According to HSE06 hybrid DFT, trigonal CaAl$_{2}$SiSn in P3m1, #156 (remark: without LO-TO splitting) has a top zone-centre optical mode of 341 1/cm.
According to B1WC, Pb3Zn3SeTe5 in P3m1 (at 1.5 GPa) has a volume of 32 Å³/atom.
According to DFT-LDA, L12 PtNi3 in Pm-3m (+2% biaxial strain in the (110) plane, other dimensions held) has a magnetization M of 0.5 μB/atom. Experimentally, unstrained PtNi3 (Cu3Au type, Pm-3m) has a saturation moment per atom of 0.415 μB (0 K, ordered state).
According to CHGNet 0.3.0 (machine-learned potential), AuIn2 in Fm-3m has a volume of 25 Å³/atom. Measurements on it find a volume of 22.91 Å³/atom (diffraction).
According to r2SCAN+rVV10, monoclinic HfPt$_{4}$S$_{10}$ in C2/m, #12 (fixed HfSn$_{4}$S$_{10}$ cell) has a lowest zone-center optical phonon frequency (negative if imaginary) of 25.02 1/cm.
According to SevenNet-0 (machine-learned potential), tetragonal CaBeF$_{4}$ (calcium fluoroberyllate) in I4$_{1}$/a, #88 has a B$_{0}$ of 78 GPa.
According to DFT (PBEsol), AgInC4N4 in P-43m has a volume of 25 Å³/atom.
At the DFT-LDA level, trigonal iron thiogallate shows a formation energy per atom of -0.7 eV per atom.